First-principles data

- IrPt₂NiSi₄ (No. 6): LDA average DOS within approximately ±0.2 eV of the Fermi level 0.263 states/eV per atom
- W₄MnFeB₄ (No. 83): PBEsol volume 10 Å³ per atom
- In2AlAs3 (Imm2): PBE volume 28 Å³ per atom
- In3AlO6 (R3): PBE (remark: doubtful) hole effective mass mh* harmonically averaged over directions 2.834 m_e
- V₉CrFe₂Ga₄ (No. 6): PBE a-axis lattice constant 4.705 Å, lattice parameter b 4.682 Å, cell length c 9.473 Å, β (conventional cell) 90.20 degrees
- Pb₂FeTaO₆ (No. 225), FM ordering: HSE06 maximum site-projected spin moment 4.081 μB; vs measured: Pb2FeTaO6 (alloy, R3m): ordered moment = 3.08 μB (for Fe, 10 K, neutron powder diffraction)
- CdSnF₆ (No. 148): PBE0 calculated Eg^dir 6.726 eV
- WTi₃O₈ (No. 8), -0.8% isotropic strain within the (001) plane: PBEsol calculated energy band gap 0.0 eV
- RbAsF₆ (No. 148): r2SCAN+D4 static εr 4
- CdZnSSe (No. 156), -3.6% [0001] uniaxial strain: HSE06@PBE calculated Eg^dir 2.402 eV; vs measured: Cd0.5Zn0.5S0.5Se0.5 (wurtzite, P63mc): band gap = 2.43 eV (film, 300 K, optical transmission)
- GeSi3O8 (C2), +0.8% biaxial strain in the (001) plane: PBEsol distance from Ge to its farthest first-shell neighbor 1.743 Å, perpendicular strain ε⊥ along the (001) normal 0.104 %
- alpha-quartz SiO₂ (No. 154): PBE volume 13 Å³ per atom; vs measured: volume = 12.58 Å³/atom (diffraction)